Calculated properties

Compound & Space group & Case & Method & Remark & Result & measured \\
\hline
Nb$_{2}$Ru$_{3}$Al & #123 & - & PBEsol & - & density of states within about 0.2 eV of the Fermi energy 0.836 states/eV per atom & - \\
In$_{2}$GaS$_{4}$ & #11 & - & BEEF-vdW & - & E$_{form}$ -0.55 eV/atom & - \\
(010)-oriented SnPtO$_{4}$ surface & #65 & 6.6 Å film & PBEsol & doubtful & electron work function 6.27 eV & - \\
SnSSe & #12 & - & rVV10 & - & calculated direct gap E$_{g}$,dir 0.626 eV & - \\
(110)-oriented W$_{4}$Rh$_{5}$Zn surface & #123 & 3.9 Å film & HSE06 & - & calculated energy band gap 0.00 eV & - \\
CsSnSe3 & P-1 & (100) surface, 17.7 Å film & r2SCAN & - & mean NN distance 2.734 Å; geometric slab thickness excluding atomic radii 15.79 Å; minimum nearest-neighbour distance 2.402 Å & - \\
Mn$_{2}$Hg$_{5}$ & - & (100)-cut slab, about 10 Å thick, with Ag for the outermost Hg & PBEsol & - & mean NN distance 2.781 Å; thickness excluding van der Waals radii 8.582 Å; substituent–host nearest-neighbor distance in the film 2.697 Å & - \\
(010)-oriented Pu surface & #70 & 6.9 Å film & MS-B86bl & - & density of states within about 0.2 eV of the Fermi energy 3.054 states/eV per atom & - \\
Ta$_{2}$Mo$_{3}$ & #123 & - & EAM (force field) & - & elastic constant C$_{44}$ 102.0 GPa; Poisson's ratio (Hill) 0.317; longitudinal sound speed in the polycrystalline material 5.187 km s⁻¹; polycrystalline shear wave velocity 2.683 km s⁻¹; elastic-constant Debye temperature T$_{D}$ 351.4 K & - \\
orthorhombic SiSe$_{2}$ & - & - & SG4 & - & calculated maximum bandgap in the neighbourhood of the Fermi energy 1.708 eV; calculated occupied-unoccupied gap 1.708 eV & SiSe2 (phase not stated): band gap = 2.4 eV \\
(100)-oriented Nb$_{5}$Bi surface & #65 & 4.6 Å film & HSE06 & - & electron work function 4.33 eV & - \\
wolframite-type GaTaO4 & P2/c & - & BEEF-vdW & - & calculated maximum bandgap in the neighbourhood of the Fermi energy 3.619 eV; calculated occupied-unoccupied gap 3.619 eV & band gap = 4.61 eV (powder, diffuse reflectance) \\
(0001)-oriented Pd$_{2}$Sn$_{3}$ surface & #194 & 6.5 Å film & r2SCAN & doubtful & electron work function 3.95 eV & - \\
Mg$_{3}$Cd$_{3}$S$_{2}$Te$_{4}$ & #1 & substitutional Sb on the Te site (site 3 of 4), 1 in 12 & r2SCAN & doubtful & substitution energy 2.00 eV & - \\
Sr$_{2}$ZnAl$_{3}$ & #8 & substitutional Ca on the Sr site (site 2 of 2), 1 in 8 & WC & doubtful: it includes the strain energy of another functional's geometry & substitution energy -0.02 eV & - \\
In$_{3}$Al$_{2}$N$_{5}$ & #119 & neutral N monovacancy (site 2 of 3), 50-atom cell & HSE06 & - & calculated maximum bandgap in the neighbourhood of the Fermi energy 2.234 eV; calculated occupied-unoccupied gap 0.000 eV & Al0.40In0.60N (alloy, P63mc): optical gap = 2.3 eV (film, 298 K, apparent gap, high residual carrier concentration, optical transmittance) \\
ZrCoSi & #62 & substitutional Ge on the Si site, 12.5% Ge & r2SCAN & - & lattice constant a 6.465 Å; cell length b 3.854 Å; lattice parameter c 7.088 Å; mean dopant–neighbour distance over the 9 closest atoms 2.621 Å; ΔV$_{atom}$/V$_{atom}$ 0.591 % & - \\
(100)-oriented In$_{4}$S$_{3}$Se$_{3}$ surface & #5 & 9.8 Å film & r2SCAN & - & electron affinity (EA) 4.97 eV & - \\
Ca$_{5}$Ir$_{3}$O$_{12}$ & #189 & substitutional Bi on the Ir site, 1 in 6 & HSE06 & - & substitution energy -0.67 eV & - \\
Mg$_{2}$AgGaTe$_{4}$ & #121 & substitutional Sn on the Ga site, 1 in 4 & HSE06 & - & calculated maximum bandgap in the neighbourhood of the Fermi energy 1.091 eV; calculated occupied-unoccupied gap 0.000 eV & - \\
Fe3As & P63/mmc & (0001) surface, 10.5 Å film & HSE06 & - & density of states within about 0.2 eV of the Fermi energy 0.237 states/eV per atom; spin polarization near the Fermi level -42.65 %; largest on-site spin moment 3.251 μ_B & - \\
AgAl3 & P4/nmm & (100) surface, 5.7 Å film & r2SCAN+D4 & - & electron work function 4.10 eV & - \\
D03 Ta$_{3}$W & - & - & r2SCAN & - & density of states within about 0.2 eV of the Fermi energy 1.001 states/eV per atom; mean Fermi speed 6.381 10⁵ m/s & - \\
NbAu$_{2}$ & #191 & substitutional Al on the Nb site, 1 in 9 & PBEsol+D3(BJ)+SOC & doubtful & substitution energy 0.83 eV & - \\